First-principles data

IrMoPt8 [No. 83] was studied in MACE-MPA-0 (machine-learned potential), where its bulk modulus K equals 275 GPa.

Within rMGGAC, Cs2ZrBr6 (cesium hexabromozirconate) [No. 164] (remark: doubtful) is found to have a harmonic average of the effective mass of holes over crystal directions of 2.095 m_0.

GaSb (gallium(III) antimonide) [No. 166] (+1% uniaxial strain along [0001]) was studied in HSE06, where its calculated smallest valence-to-conduction band gap at the same k-point equals 0.596 eV. Experiment gives unstrained GaSb (zincblende, F-43m) a band gap of 0.7 eV (300 K).

Within PBEsol, Se3TeZn4 [No. 156] (remark: without LO-TO splitting) is found to have a highest-frequency Γ mode without LO–TO splitting of 234 cm^-1.

Within SevenNet-0 (machine-learned potential), MgLaScCd [F-43m] (-1% uniaxial strain along [100]) is found to have a softest optical mode frequency at q = 0 (negative if unstable) of 78.39 cm^-1.

Within r2SCAN, GeMg3Se4 [No. 121] (on the lattice of Mg3SnSe4) is found to have a calculated energy gap of 1.57 eV.

Within PET-OMAD-S (machine-learned potential), MgCdHgSe3 [P-4m2] is found to have a softest optical mode frequency at q = 0 (negative if unstable) of 20.05 cm^-1, a directionally averaged lattice thermal conductivity κL at 300 K of 1.100 W/m-K, a phonon thermal conductivity perpendicular to the c-axis at 300 K of 1.266 W/m-K, a κph ∥ c at 300 K of 0.768 W/m-K and a Tr(κL)/3 at 300 K with zero isotopic mass variance of 1.111 W/m-K.

Within HSE06, HgS3Zn2 [No. 160] is found to have a calculated energy gap of 1.85 eV.